- GaAlAs2 in Pmn21: GLLB-SC theoretical bandgap energy 1.75 eV
- InGa2N3 in P63/mcm: LDA theoretical bandgap energy 0.70 eV
- antifluorite Li₂S: HSE06@PBE theoretical bandgap energy 4.32 eV
- HfTi₂TaN₄ in P2/m, monoclinic: GGA-PBE theoretical bandgap energy 0.00 eV
- MgGeO2 in P4/nmm: rev-vdW-DF2 theoretical bandgap energy 0.93 eV
- Li₂SbNbO₆ in R3̄, rhombohedral: HSE06@PBE theoretical bandgap energy 4.74 eV
- TiSi in Cmmm, orthorhombic, uniaxial strain ∥ [100]: -2%: LDA theoretical bandgap energy 0.00 eV; vs expt.: unstrained TiSi (Pnma): band gap 0 eV (metallic, no gap)
- cubic SrF₂: GLLB-SC theoretical bandgap energy 12.73 eV
- In₂O₃ in C2/m, monoclinic: GGA-PBE theoretical bandgap energy 0.75 eV; vs expt.: In2O3 (Ia-3): optical gap 3.75 eV (undoped)
- LiC in F4̄3m, cubic: WC theoretical bandgap energy 0.00 eV
- Mg₃ZnO₄ in Cmmm, orthorhombic: GW (G0W0@PBE) theoretical bandgap energy 5.63 eV
- SnSi₃ in R3m, rhombohedral: GW (G0W0@PBE) theoretical bandgap energy 0.65 eV
- IrPtGe₂ in Pmn2₁, orthorhombic, under an applied pressure of 6 GPa: rev-vdW-DF2 theoretical bandgap energy 0.00 eV
- NaMnBi in P4/nmm: HSE06 theoretical bandgap energy 1.11 eV
- HgCd3S2Se2 in P3m1, +2% biaxial strain in the (0001) plane: GGA-PBEsol theoretical bandgap energy 0.20 eV
- cubic K₂TeBr₆: GLLB-SC theoretical bandgap energy 3.06 eV; vs expt.: K2TeBr6 (P21/c): optical gap 2.17 eV (optical)